| Crystal | Symmetry | Theory | Remark | Magnetic moment [μB per atom] | expt. |
|---|---|---|---|---|---|
| Li<sub>2</sub>Co<sub>2</sub>Pt<sub>5</sub>Ga<sub>3</sub> | P4/nmm | r2SCAN meta-GGA | the magnetic order is undecided | 0.29 | - |
| K<sub>2</sub>Na<sub>2</sub>Tc<sub>2</sub>O<sub>3</sub>(PO<sub>4</sub>)<sub>2</sub> | R32 | HSE06 hybrid DFT | - | 0.00 | - |
| B₂CuTa₂ | P4/mbm | r2SCAN meta-GGA | - | 0.00 | - |
| Ca<sub>3</sub>LaNi<sub>2</sub>Co<sub>2</sub>N<sub>4</sub> | P-4 | r2SCAN meta-GGA | - | 0.24 | - |
| FeCuC | P3m1 | r2SCAN meta-GGA | - | 0.00 | - |
| CuHfMoS<sub>4</sub> | Imma | HSE06 hybrid DFT | the magnetic order is undecided | 0.00 | - |
| γ′-Ni<sub>3</sub>Al | - | r2SCAN meta-GGA | - | 0.23 | net moment 0.0563 μB/atom (at a low temperature) |
| Au<sub>6</sub>AlSi | C2 | r2SCAN meta-GGA | - | 0.00 | - |
| Mg3BiAs2P | Cm | r2SCAN+rVV10 | - | 0.00 | - |
| GdSc3O6 | Pcca | r2SCAN meta-GGA | - | 0.00 | - |
| Ni<sub>2</sub>MoO<sub>6</sub> | P1 | r2SCAN+U | the magnetic order is undecided | 0.22 | - |
| Hf<sub>2</sub>Mn<sub>3</sub>Si | P6<sub>3</sub>/mmc | r2SCAN meta-GGA | the magnetic order is undecided | 0.24 | - |